Computed values

| crystal | symmetry | measured | method | remark | calculated energy band gap [eV] |
|---|---|---|---|---|---|
| HfF$_4$ | P4$_2$/m | - | HSE06 | - | 8.28 |
| Ba$_2$CaUO$_6$ | P2$_1$/c | - | HSE06 | - | 4.13 |
| hexagonal CdTe | - | CdTe (P63mc): band gap = 1.47 eV (film, UV-Vis absorption) | r2SCAN+rVV10 | - | 1.21 |
| Ba$_4$Nb$_2$O$_9$ | P321 | - | HSE06 | - | 5.21 |
| KSrVO$_4$ | Pnma | - | HSE06 | - | 5.52 |
| AlSiS | R$\bar{3}$m | - | DD-r2SCANH | - | 1.90 |
| zinc-blende MgSe | - | band gap = 4.0 eV (zincblende) | G0W0 with spin-orbit coupling | - | 4.47 |
| Bi$_2$TeS$_2$ | Pnma | - | HSE06 | - | 1.54 |
| AgZnGaSe$_3$ | C222$_1$ | - | DD-r2SCANH with spin-orbit coupling | - | 1.72 |
| Au$_2$SiO$_3$ | P2$_1$2$_1$2$_1$ | - | G0W0 with spin-orbit coupling | - | 3.08 |
| Ti$_3$Nb$_2$B$_6$ | Cmmm | - | r²SCAN | - | 0.00 |
| Ca$_2$DyTaO$_6$ | P2$_1$/c | - | r2SCANh | 4f levels left out | 5.46 |
| Y4O4S3 | Amm2 | - | HSE06 | - | 3.09 |
| CrTaO$_4$ | P2/c | CrTaO4 (alloy, P42/mnm): band gap = 2.82 eV (UV-vis diffuse reflectance) | r2SCAN+U | - | 2.63 |
| CsAuSe | Cmcm | - | rev-vdW-DF2 | - | 1.65 |
| YAlTeO$_6$ | P$\bar{3}$1c | - | DD-RSH-CAM with spin-orbit coupling | - | 7.52 |
| Sn$_3$WO$_6$ | P1 | - | DD-r2SCANH with spin-orbit coupling | - | 3.93 |
| N$_3$SO$_2$F | Cc | - | r2SCAN+rVV10 | - | 4.89 |
| Ga$_2$GeSe | I$\bar{4}$2d | - | DD-RSH-CAM with spin-orbit coupling | - | 1.23 |
| α-Sr2V2O7 | P-1 | band gap = 2.97 eV (powder, UV-visible absorption edge) | HSE06 | - | 5.06 |
| SnSi$_2$O$_6$ | C2/c | - | HSE06 | - | 4.95 |
| Y$_2$O$_2$Te | I4/mmm | - | HSE06 | - | 1.64 |
| Bi4Ge3O12 | I-43d | band gap = 4.1 eV (eulytite, 298 K, approximate value) | r2SCANh | - | 4.97 |
| ZrNbO4F | P2221 | - | HSE06 | - | 4.81 |